crystal & symmetry & case & experimental value & functional & remark & result \\
\hline
Ca2CdI6 & C2/m & - & - & DFT-LDA & doubtful: it includes the strain energy of another functional's geometry & enthalpy of formation -1.59 eV/atom \\
CoCuPt2NiAl5 & #38 & - & - & r²SCAN & - & bulk modulus K 172 GPa \\
2H-NbSe2 & - & Ga-on-Nb substitution, substituted fraction x = 1/8 & - & r²SCAN+rVV10 & - & DOS within ~0.4 eV of E_F 0.453 states/eV per atom \\
Zr3Ge & I-4 & Nb substituting for Zr (13-fold site), 8.33% Nb & - & HISS & - & DOS within ~0.4 eV of E_F 0.637 states/eV per atom \\
Hf3TiMo2C4N2 & #5 & - & - & HSE & - & enthalpy of formation -0.90 eV/atom \\
Pt7Cu2 & P-31m & Fe substituting for Cu, 1 in 6 & - & PBEsol+DMFT & - & maximum long-time d-shell magnetic moment in the paramagnetic phase 3.334 Bohr magnetons; instantaneous d-shell moment (maximum over sites) 3.437 Bohr magnetons \\
ScAuAl & P-62c & - & - & DFT-LDA & - & DOS within ~0.4 eV of E_F 0.469 states/eV per atom \\
MgIr2Zn6 & - & thin (11-20)-oriented layer, thickness ≈ 7 Å, indexed as {10-10} in the underlying hexagonal cell & - & HISS+SOC & - & calculated band-gap energy 0.00 eV \\
Cd2HgZn3S6 & #156 & neutral Li interstitial, 36-atom host supercell, chemical potentials taken from the elemental phases & - & r²SCAN+D4 & doubtful & defect formation enthalpy ΔH_f 0.02 eV \\
Zn4B6O13 & #217 & Cd-on-Zn substitution, substituted fraction x = 1/8 & undoped Zn4B6O13 (I-43m): band gap 5.82 eV (powder, absorption spectroscopy) & r²SCAN+D3(BJ) & - & calculated widest band gap in the vicinity of the Fermi level 3.874 eV; calculated HOMO-LUMO gap 3.874 eV \\
CdSn3Te4 & #123 & (110) facet, slab thickness = 9.3 Å & - & GGA-PBEsol & - & DOS within ~0.2 eV of E_F 0.098 states/eV per atom \\
In3Se4 & #12 & (110) facet, slab thickness = 11.4 Å & - & r²SCAN-L & - & DOS within ~0.2 eV of E_F 0.248 states/eV per atom \\
Cs2PbZn2S4 & #12 & - & - & r²SCAN & - & directionally averaged hole effective mass (harmonic mean) 1.191 m0 \\
UV2O6 & P-31m & - & - & r²SCAN & - & maximum local spin moment 1.446 Bohr magnetons \\
RuSn2 & #140 & As-on-Sn substitution, substituted fraction x = 1/16 & - & r²SCAN & - & substitutional energy 0.01 eV \\
AgCu4Al2 & I4/mmm & (100) surface, 7.5 Å film & - & r²SCAN+D3(BJ)-ATM & doubtful: it includes the strain energy of another functional's geometry & surface formation energy 1.88 J/m^2 \\
MgY2Se3 & - & (001) film, about 9 Å thick (on the ordered crystal's own axes), with Dy for the outermost Y & - & r²SCAN & - & DOS within ~0.2 eV of E_F 1.667 states/eV per atom; spin polarization P close to the Fermi level -76.23 %; maximum local spin moment 4.555 Bohr magnetons \\
Hf2BN & #63 & (001) facet, slab thickness = 9.5 Å & - & PET-OMat-S (machine-learned potential) & - & surface formation energy 2.37 J/m^2 \\
MgPd3P & - & thin (010)-oriented layer, film thickness ~8 Å, plane indexed on the ordered lattice, Hg replacing the outermost Mg atoms & - & GGA-PBEsol & - & work function φ 4.77 eV \\
OsHBr2Cl4 & #12 & - & - & mBEEF & - & net magnetic moment μ 0.38 μ_B/atom \\
Y4P3Bi & #221 & - & - & r²SCAN & - & mass density 5.424 g/cm³; average nearest-neighbor distance 2.930 angstrom; unit-cell parameter a 5.861 angstrom; average distance between P and its 6 nearest neighbours 2.930 angstrom \\
ZrInSb2 & #38 & (010) facet, slab thickness = 7.9 Å & - & GGA-PBEsol & - & work function φ 4.43 eV \\
La2Au3Zn4Ga & P-4m2 & Al substituting for Zn (site 1 of 3), 1 in 16 & - & GGA-PBEsol & - & substitutional energy -0.52 eV \\
wolframite-type NiMoO4 & P2/c & - & NiMoO4 (C2/m): ordered moment 1.45 μB (for Ni, 1.5 K, neutron powder diffraction) & PBEsol+U & not the ground state & maximum local spin moment 1.675 Bohr magnetons \\